DFT results

compound, space group, system, method, remark, result, observed
CaCu4In, "F-43m, no. 216", -1.5% [001] uniaxial strain, r²SCAN, -, atomic volume 15.4 Å^3/atom, -
YSn2N3, "P-3m1, no. 164", -, r2SCAN+SOC, -, calculated bandgap 0.00 eV, -
Pd8Te, "I4/mmm, no. 139", +1% [001] uniaxial strain, vdW-DF2, -, DOS within ~0.2 eV of E_F 1.026 states/eV per atom, -
Ba3Ca, "Pmm2, no. 25", -, GGA-PBEsol, -, calculated bandgap 0.00 eV, -
SrO, P42/mnm, on the lattice of BaO, evGW0@r2SCAN, -, calculated bandgap 3.65 eV, unstrained SrO (Fm-3m): band gap = 5.8 eV
RhPt2Al4, "R-3m, no. 166", -, SevenNet-l3i5 (machine-learned potential), -, atomic volume 15.5 Å^3/atom, -
AuGe2SiP4, "Fmm2, no. 42", -, SevenNet-0 (machine-learned potential), -, min. optical phonon freq. at Γ (imag. as negative) 49.30 cm-1, -
Ba2GeTe2F2, P-4m2, -, PET-MAD-S 1.6 (machine-learned potential), without LO-TO splitting, highest optical phonon frequency at Γ 242 cm-1, -
CsKAgSb, P21/m, -1.2% biaxial strain in the (001) plane, DD-r2SCANH, -, calculated E_g^dir 2.100 eV, -
ZrScInAl, I4/mmm, -, MS-B86bl, -, atomic volume 20.8 Å^3/atom, -
Sc3GeSe2, "Immm, no. 71", -, PET-OMAD-S (machine-learned potential), -, min. optical phonon freq. at Γ (imag. as negative) 104.8 cm-1, -
CrAlS3, "Cmc2_1, no. 36", in the unit cell of CrAlSe3, PBEsol0, -, largest local magnetic moment (spin contribution) 3.122 μB, -
Cu2ZnSnSe4, I-42m, -1.6% uniaxial strain along [110], HSE, -, calculated bandgap 0.69 eV, unstrained Cu2ZnSnSe4 (I-4): band gap = 1.0 eV
B5N2As3, "Imm2, no. 44", -, r²SCAN, -, heat of formation -0.05 eV atom⁻¹, -
TaRhNi2, P4/mmm, -, r²SCAN, -, DOS within ~0.2 eV of E_F 0.261 states/eV per atom; mean carrier speed at the Fermi energy 3.020 10⁵ m/s; orientationally averaged unscreened plasma frequency 2.862 eV; ab-plane unscreened plasma frequency 2.851 eV; ω_p ∥ c 2.885 eV; (ρλ)_avg over directions 36.75 10⁻¹⁶ Ω m², -
K2TaRuO6, "Fm-3m, no. 225", -, SCAN, "not the ground state; doubtful: the run may have ended in a false, metastable or unconverged electronic or spin state", total magnetic moment per atom 0.00 μ_B/atom, -
CuGa2AsS2, "I-4m2, no. 119", -, r²SCAN, without LO-TO splitting, highest optical phonon frequency at Γ 349 cm-1, -
Zr2Ge, "I4/mcm, no. 140", -, v2-sregTM, -, DOS within ~0.2 eV of E_F 0.479 states/eV per atom, -
SrCaHgF6, "Imm2, no. 44", -, TPSSh, -, calculated bandgap 4.36 eV, -
BAl4As4Sb, "I-4m2, no. 119", "[100], [001] shear strain component = +4.5%", GGA-PBEsol, without LO-TO splitting, highest optical phonon frequency at Γ 554 cm-1, -
SrCaRh2Sn2, Imma, -, GGA-PBEsol, -, calculated bandgap 0.00 eV, -
Sr2CuAl, "R3m, no. 160", -, r²SCAN, -, min. optical phonon freq. at Γ (imag. as negative) 70.42 cm-1, -
Lu2Si2O7, "P2_1/c, no. 14", -, DFT-LDA, doubtful, hole effective mass (harmonic mean over directions) 1.830 mₑ, -
PtAu, "P4/nmm, no. 129", -, HSE, doubtful: it includes the strain energy of another functional's geometry, ΔE relative to the CuPt-type structure 6.21 meV per atom, -